DFT results

Crystal; Space group; System; Functional; Volume [Å³ per atom]; lab value
AlN; Pbca; -; r2SCAN; 10.8; AlN (P63mc): volume = 10.43 Å³/atom (diffraction)
Cu6AuO8; P2/m; -; r2SCAN; 11.6; -
Ta14W2Bi; I4/mmm; without spin polarization; r2SCAN+rVV10; 17.9; -
Zn2TiO4; R-3; -; HSEsol; 13.5; Zn2TiO4 (P4322): volume = 10.81 Å³/atom (diffraction)
Ra2CeRuO6; Fm-3m; -; r2SCAN; 15.4; -
GdHg16Be3PSe19; P1; -; HSEsol; 26.2; -
CrRu15AlGe15; R3; -; r2SCAN; 14.3; -
Zn2In4Se7S; R3m; -; r2SCAN; 24.4; -
Sr4Th8Sn3Bi4Sb5; P3m1; -; r2SCAN+rVV10; 34.6; -
PdRuIr2Te8; P-1; -; r2SCAN+rVV10; 24.0; -
CdFe16Ge7O32; P-43m; -; r2SCAN+U; 10.9; -
Nb3Se8Br4; P2/m; -; r2SCAN+rVV10; 26.5; -
ScTe3; P-3m1; -; r2SCAN+D4; 31.3; -
LuAsO3; Pnma; -; r2SCAN; 13.3; -
CsRh8Al6Te2; P4/mmm; -; r2SCAN; 17.6; -
V3Mn5Si16; P222; -; r2SCAN; 11.7; -